DFT results

SevenNet-0 (machine-learned potential) gives Hg4Mg3Se7 [R3m] (R3m-ordered, unlike-pair fraction 14%) a heat of formation of -0.65 eV/atom.
MS1 predicts that InAlPd2Ta2 [P-4m2] has a mean atomic volume of 18.7 Å³/atom.
HSE06 predicts that Al4In2PSb5 [Cm] has a mean atomic volume of 29.5 Å³/atom.
r²SCAN gives CuMn5Ge2 [Amm2] (uniaxial [010] strain of -3%, laterally clamped) an average distance from each atom to its closest neighbor of 2.590 Å, a minimum first-shell distance around Ge of 2.586 Å and a largest Ge–ligand distance in the first coordination shell of 2.686 Å.
WC predicts that cubic perovskite PbMoO3 [Pm-3m] has a density of states N(E) averaged over approximately E_F ± 0.4 eV of 0.423 states/eV per atom.
HSE06+D3 gives C4H12Ag2N4O8Pt [P21/c] (at 2 GPa) an a-axis length of 3.424 Å, a b-axis lattice constant of 8.965 Å, a cell parameter along the c axis of 19.73 Å, a ρ_calc of 3.645 g/cm^3, an average distance from each atom to its closest neighbor of 1.206 Å and a minimum first-shell distance around H of 1.010 Å.
GGA-PBEsol gives Ir2Fe [P-3m1] (up-up-down magnetic order) a net magnetic moment μ of 0.17 Bohr magnetons per atom.
r²SCAN predicts that monoclinic Cu2SiS3 [Cc] has a hole conductivity effective mass (directional harmonic mean) of 0.715 m₀.
optB88-vdW predicts that Al5AgNi2Co2 [P2/m] (at 6 GPa) has a theoretical electronic band gap of 0.00 eV.
LDA gives RhTlCs2Cl6 [Fm-3m] an incompressibility of 32 GPa.
r²SCAN gives Ca2PtCuAl4 [Amm2] a density of states N(E) averaged over approximately E_F ± 0.2 eV of 0.368 states/eV per atom, a G_H of 45.57 GPa, a VRH-averaged elastic modulus E of 110.1 GPa, a Poisson's ratio (Hill) of 0.208, an isotropic aggregate V_P of 5.101 km/s and a transverse sound velocity v_t of the polycrystalline aggregate of 3.096 km/s.
r2SCAN0 predicts that Ga4SeS3 [Cm] has a theoretical direct band gap of 3.131 eV.
PET-OMat-S (machine-learned potential) gives Ni3GeSi2 [Pmm2] (remark: doubtful) a G_H of 47.79 GPa, a VRH-averaged elastic modulus E of 130.3 GPa, a Poisson's ratio (Hill) of 0.364, an isotropic aggregate V_P of 5.662 km/s, a transverse sound velocity v_t of the polycrystalline aggregate of 2.621 km/s and a θ_D from the mean sound velocity of 382.6 K.
GGA-PBEsol gives MnBPb [P21/m] (spins parallel) an a-axis length of 5.349 Å, a b-axis lattice constant of 3.017 Å, a cell parameter along the c axis of 5.880 Å, a ρ_calc of 9.800 g/cm^3 and an average distance from each atom to its closest neighbor of 2.197 Å.
vdW-DF-C09 predicts that AgScF4 [P4/mmm] has an electron effective mass m* of 0.60 m₀.
GGA-PBEsol gives Sb2O3 [P63mc] (at 4 GPa) a mean atomic volume of 13.1 Å³/atom. When Sb2O3 (Fd-3m) at ambient pressure is measured, the volume is 17.10 Å³/atom (diffraction).